* Na3LuCl6 [#146]: r2SCAN calculated maximum gap around the Fermi energy 6.229 eV, calculated E_gap (HOMO-LUMO) 6.229 eV
* monoclinic BaBiO3 [#12], W_Bi defect (site 2 of 2), sublattice concentration 1/6: AK13 calculated maximum gap around the Fermi energy 0.517 eV
* BaTiO3 [P21/m], Cs substituting for Ba, 1 in 6: PBEsol calculated maximum gap around the Fermi energy 3.379 eV, calculated E_gap (HOMO-LUMO) 0.281 eV; vs measured: undoped BaTiO3 (tetragonal, P4mm): band gap = 3.3 eV
* Na2MnGeO4 [#7]: DD-RSH-CAM calculated maximum gap around the Fermi energy 5.368 eV, calculated E_gap (HOMO-LUMO) 5.368 eV, highest spin moment of any atom 4.377 μB
* MgHgZn2S4 [#121], Se_S defect, sublattice concentration 1/16: HSE06 calculated maximum gap around the Fermi energy 2.560 eV, calculated E_gap (HOMO-LUMO) 2.560 eV
* ZnPS3, 2D sheet: HSEsol calculated maximum gap around the Fermi energy 4.013 eV, calculated E_gap (HOMO-LUMO) 4.013 eV
* CsAlH2 [#63]: HSE06 calculated maximum gap around the Fermi energy 1.456 eV, calculated E_gap (HOMO-LUMO) 1.456 eV
* Ba2LaRuO6 [P-1], Y substituting for Ba, 1 in 6: r2SCAN (remark: not the ground state) calculated maximum gap around the Fermi energy 1.172 eV, calculated E_gap (HOMO-LUMO) 0.000 eV
* Rb2VMnF6 [#225], Zr_V defect, sublattice concentration 1/4: N12 calculated maximum gap around the Fermi energy 0.743 eV, calculated E_gap (HOMO-LUMO) 0.000 eV
* PbGe2F6 [#12], V_F (q = 0) defect (site 1 of 2), cell size N_atoms = 36: DSH (remark: doubtful) calculated maximum gap around the Fermi energy 3.054 eV
* tetragonal ZrO2, Rh_Zr defect, sublattice concentration 1/16: HSEsol calculated maximum gap around the Fermi energy 2.313 eV, calculated E_gap (HOMO-LUMO) 2.313 eV, cell spin magnetic moment 1 μB, highest spin moment of any atom 0.634 μB; vs measured: undoped ZrO2 (tetragonal, P42/nmc): band gap = 5.8 eV
* montebrasite (LiHAlPO5), V_Al (q = 0) defect (site 1 of 2), cell size N_atoms = 36: HSE06 calculated maximum gap around the Fermi energy 6.052 eV, calculated E_gap (HOMO-LUMO) 0.596 eV, cell spin magnetic moment 3 μB
* ferroelectric LiNbO3, Re_Li defect, sublattice concentration 1/14: PBEsol calculated maximum gap around the Fermi energy 1.702 eV, calculated E_gap (HOMO-LUMO) 1.198 eV; vs measured: undoped LiNbO3 (trigonal, R3c): band gap = 4.2 eV (single crystal)
* In3AlP2Sb2 [#42], In_Al (q = 0) defect, cell size N_atoms = 32: HSE06 calculated maximum gap around the Fermi energy 0.636 eV, calculated E_gap (HOMO-LUMO) 0.636 eV
* Cu2HgSiS4 [#31], Pd_Hg defect, sublattice concentration 1/4: DD-PBE0 calculated maximum gap around the Fermi energy 0.831 eV, calculated E_gap (HOMO-LUMO) 0.343 eV
* CdZn3S3Se [#156], Mg_Cd defect (next to 4 S), sublattice concentration 1/8: r2SCAN+D3(BJ)-ATM calculated maximum gap around the Fermi energy 1.318 eV, calculated E_gap (HOMO-LUMO) 1.318 eV
* MgZnSe2 [Cm], Al substituting for Zn (site 1 of 4), 1 in 8: mBEEF calculated maximum gap around the Fermi energy 2.433 eV, calculated E_gap (HOMO-LUMO) 0.000 eV
* LiCu3TiTe4 [P-43m], Bi substituting for Te, 1 in 16: HSE06 calculated maximum gap around the Fermi energy 1.387 eV, calculated E_gap (HOMO-LUMO) 0.000 eV; vs measured: undoped LiCu3TiTe4 (P-43m): band gap = 1.34 eV (powder, diffuse reflectance)
* LaBi2AlO6 [R3], neutral Bi vacancy (site 1 of 2), 30-atom cell: rev-vdW-DF2 calculated maximum gap around the Fermi energy 2.256 eV, calculated E_gap (HOMO-LUMO) 0.000 eV
* Ga5AlN6 [Pmm2], neutral O interstitial, 48-atom cell: B3LYP calculated maximum gap around the Fermi energy 3.750 eV, calculated E_gap (HOMO-LUMO) 3.750 eV
* Na2CdTiO4 [#82], F_O defect, sublattice concentration 1/16: PBEsol+U calculated maximum gap around the Fermi energy 2.458 eV, calculated E_gap (HOMO-LUMO) 0.000 eV
* BaCoS2O8 [#148]: WC (remark: doubtful) calculated maximum gap around the Fermi energy 1.075 eV
* Ba2AuN [R-3m], Ge substituting for N, 1 in 13: r2SCAN+D3(BJ) calculated maximum gap around the Fermi energy 0.212 eV, calculated E_gap (HOMO-LUMO) 0.212 eV
* HgZn2S3 [#146], V_S (q = 0) defect (site 1 of 4), cell size N_atoms = 24: HSE06 calculated maximum gap around the Fermi energy 2.247 eV, calculated E_gap (HOMO-LUMO) 2.247 eV
* Ga3Al5PAs7 [#6], V_As (q = 0) defect (site 7 of 7), cell size N_atoms = 32: HSE06 calculated maximum gap around the Fermi energy 0.783 eV, calculated E_gap (HOMO-LUMO) 0.000 eV
* La2MoO6 [#14]: HSE06 calculated maximum gap around the Fermi energy 3.925 eV, calculated E_gap (HOMO-LUMO) 3.925 eV; vs measured: La2MoO6 (I-42m): band gap = 3.65 eV (powder, absorption edge from reflection spectrum)
* Ga3Al4P7 [#146], V_Al (q = 0) defect (site 1 of 2), cell size N_atoms = 28: HSE06 calculated maximum gap around the Fermi energy 1.238 eV, calculated E_gap (HOMO-LUMO) 0.734 eV, cell spin magnetic moment 3 μB, highest spin moment of any atom 0.381 μB
* Zn2Mo3O8 [P63mc], Sn substituting for Zn (4-fold site), 1 in 4: SCAN+rVV10 (remark: doubtful: this method may have relaxed the cell to another structure than the given one) calculated maximum gap around the Fermi energy 0.607 eV, calculated E_gap (HOMO-LUMO) 0.000 eV; vs measured: undoped Zn2Mo3O8 (P63mc): band gap = 1.9 eV
* AgMnInTe3 [#1], I_Te defect (next to 1 Ag, 1 In and 2 Mn), sublattice concentration 1/18: r2SCAN+rVV10 (remark: doubtful: the moment doesn't fit the electron count, so bands are partly filled on this k-mesh) calculated maximum gap around the Fermi energy 0.490 eV, calculated E_gap (HOMO-LUMO) 0.000 eV
* CsBeBr3 [#12]: MS2 calculated maximum gap around the Fermi energy 5.462 eV, calculated E_gap (HOMO-LUMO) 5.462 eV
* In3GaP4 [R3m], neutral P vacancy (site 3 of 8), 48-atom cell: HSE06 calculated maximum gap around the Fermi energy 0.688 eV, calculated E_gap (HOMO-LUMO) 0.000 eV, highest spin moment of any atom 0.091 μB; vs measured: In0.75Ga0.25P (P63mc): band gap = 1.6 eV (nanostructure, 10 K, photoluminescence assigned to band-to-band emission)
* Zn3In2Se6 [R3]: PBEsol calculated maximum gap around the Fermi energy 0.835 eV, calculated E_gap (HOMO-LUMO) 0.835 eV